{"compound": "intermetallic Sc2CrCo9", "space_group": "P4/mmm", "method": "PET-OMat-S (machine-learned potential)", "volume [Å³ per atom]": 12}
{"compound": "lead bismuth sulfide Pb2Bi2S5", "space_group": "P3m1", "system": "P3m1 ordered phase, 21% dissimilar pairs", "method": "rev-vdW-DF2", "volume [Å³ per atom]": 26}
{"compound": "B6P3AsSb2", "space_group": "P3m1", "method": "PET-MAD-S 1.6 (machine-learned potential)", "volume [Å³ per atom]": 14}
{"compound": "intermetallic LaPtNiIn2", "space_group": "P4/nmm", "method": "PET-OMat-S (machine-learned potential)", "volume [Å³ per atom]": 22}
{"compound": "intermetallic NbRuIrCu", "space_group": "Pmmm", "system": "+1.2% (001) biaxial strain", "method": "DFT (r2SCAN)", "volume [Å³ per atom]": 14}
{"compound": "Ga2In4Te3Se3", "space_group": "P3m1", "method": "r2SCAN+D4", "volume [Å³ per atom]": 31}
{"compound": "C12H11Cl3CoN6", "space_group": "P-1", "system": "at 1 GPa", "method": "CHGNet 0.3.0+D3(BJ) (machine-learned potential)", "volume [Å³ per atom]": 10, "experiment": "C12H11Cl3CoN6 (P-1) at ambient pressure: volume 11.87 Å³/atom (100 K, diffraction)"}
{"compound": "Al4Ga4Te3SeS4", "space_group": "P3m1", "system": "uniaxially strained by -3% along [11-20]", "method": "HSE06+D3", "volume [Å³ per atom]": 25}